Simulation summary

| Compound | Symmetry | Theory | Mean atomic volume [A^3/atom] | measured |
|---|---|---|---|---|
| orthorhombic potassium magnesium iron selenide (K₄MgFeSe₄) | I222, orthorhombic | r2SCAN meta-GGA | 30 | - |
| NiPO4 | Cmcm | r²SCAN+U | 11 | - |
| rhombohedral sodium palladium hydride (NaPd₂H₂) | R-3m, rhombohedral | r2SCAN meta-GGA | 12 | - |
| GdAu2Cd | Fm-3m | r2SCAN meta-GGA | 21 | - |
| Eu2RhPd | Amm2 | r2SCAN meta-GGA | 24 | - |
| orthorhombic titanium niobium mercury antimonide (Ti₄Nb₂HgSb) | Pmmm, orthorhombic | r2SCAN meta-GGA | 18 | - |
| NP-SnPtLa | - | DFT (PBE) | 24 | volume 23.63 Å³/atom (diffraction) |
| tetragonal copper manganese chromium oxide (CuMnCrO₄) | P4₁22, tetragonal | r²SCAN+U | 10 | - |
| hexagonal sodium sulfide (Na₂S) | P6₃/mmc, hexagonal | HSE06 hybrid DFT | 20 | Na2S (Fm-3m): volume 23.39 Å³/atom (diffraction) |
| monoclinic VLiO₂F | Cc, monoclinic | r²SCAN+U+rVV10 | 10 | - |
| HfV2S4 | C2/m | r2SCAN meta-GGA | 18 | - |
| CaLaAl2 | Amm2 | r2SCAN meta-GGA | 26 | - |
| tetragonal Ga₃NaP₂S₂ | P-4m2, tetragonal | r2SCAN meta-GGA | 22 | - |
| HfNH | F-43m | r²SCANh | 10 | - |
| tetragonal Co-Pd-Be compound Co₂Pd₂Be | I4/mmm, tetragonal | r2SCAN meta-GGA | 12 | - |
| orthorhombic cesium lithium platinum sulfide (CsLiPtS₂) | Fmmm, orthorhombic | r²SCAN+rVV10 | 23 | - |